Computed values

[GW (G₀W₀@r2SCAN)] SiC [P3m1]: theoretical smallest direct gap = 4.054 eV; vs observed: SiC (3C, F-43m): smallest direct gap = 6.0 eV (298 K)
[PBEsol] Nb8Co4SnSb3 [Cm], -2.4% biaxial strain in the (100) plane: volume = 16.9 Å³ per atom
[HSE06] tungsten trioxide [P-421m], +1.5% biaxial strain in the (110) plane: strain normal to the (110) plane = -1.279 %
[LDA] Pb2Te5 [C2/m]: theoretical smallest direct gap = 0.644 eV
[WC] MgSc2Ru [P4/mmm]: density of states within about 0.2 eV of the Fermi level = 0.539 states/eV per atom, mean Fermi velocity = 3.379 10⁵ m/s
[r2SCAN] Ni2PtAl3 [Cmmm], on the lattice of Ru2PtAl3: mean distance to the nearest neighbour = 2.559 Å, mean distance from the Ni site to its 14 nearest neighbours = 2.762 Å
[PBEsol] La3Si2 [P4/mbm], on the lattice of Pu3Si2: theoretical band gap = 0.00 eV
[r2SCAN+D3(BJ)] ZrTiSe2Te2 [P-3m1]: density of states within about 0.2 eV of the Fermi level = 0.259 states/eV per atom
[rVV10] Sr2SI2 [R-3m]: elastic constant C33 = 32.38 GPa, elastic constant C44 = 9.70 GPa, Poisson's ratio (Hill average) = 0.273
[MACE-MPA-0 (machine-learned potential)] BaAu5 [P6/mmm]: volume = 23.9 Å³ per atom; vs observed: volume = 21.23 Å³/atom (diffraction)
[r2SCAN] Ca2MgNi4Al3 [P-4m2], -0.8% uniaxial strain along [001] (remark: doubtful): density of states within about 0.2 eV of the Fermi level = 0.535 states/eV per atom
[r2SCAN] V3Co [Pm-3n], +3% uniaxial strain along [110]: energy relative to the unstrained cell = 9.313 meV/atom, uniaxial stress, positive in tension = 8.057 GPa
[r2SCAN+D3(BJ)-ATM] monoclinic Cu2SiS3: electron effective mass = 0.28 electron masses
[LDA] CoAl5 [P4/mmm], on the lattice of AgAl5: theoretical band gap = 0.00 eV
[PBEsol+D3(BJ)] POCl3 [Pmn21] (remark: doubtful): hole mass (harmonic mean over directions) = 2.774 m_e
[MS-B86bl] Ru5Rh3 [Im-3m], on the lattice of Ru5Co3 (remark: doubtful): magnetic moment = 0.55 μB per atom
[PBEsol] ordered Ta0.75Nb0.25N [Imm2]: density of states within about 0.2 eV of the Fermi level = 0.049 states/eV per atom
[PBEsol] CaCu3PdZn2 [Fmm2], +1.6% biaxial strain in the (001) plane: density of states within about 0.2 eV of the Fermi level = 0.368 states/eV per atom, energy relative to the unstrained cell = 3.863 meV/atom, mean in-plane stress, positive in tension = 2.616 GPa
[LDA] In8Bi2AsP3 [Pm]: volume = 23.9 Å³ per atom
[r2SCAN] Pt2Zn4InSi [P-6m2]: volume = 16.4 Å³ per atom
[mBEEF] YbCo2Ga2 [I4/mmm], -1% biaxial strain in the (001) plane: volume = 15.5 Å³ per atom
[r2SCAN+D3(BJ)] Ba2BiSbO6 [R-3]: theoretical band gap = 2.34 eV
[PBEsol] PuPt2 [Fd-3m]: bulk modulus = 187 GPa
[PBEsol] Mn2AlB2 MAB phase [Cmmm], +1% uniaxial strain along [001]: density of states within about 0.2 eV of the Fermi level = 0.547 states/eV per atom, spin polarisation near the Fermi level = 31.93 %, largest spin moment on one atom = 0.396 μB, energy relative to the unstrained cell = 1.171 meV/atom, uniaxial stress, positive in tension = 4.093 GPa; vs observed: unstrained Mn2AlB2 (Cmmm): ordered moment = 0.71 μB (for Mn, at 1.6 K, by neutron diffraction)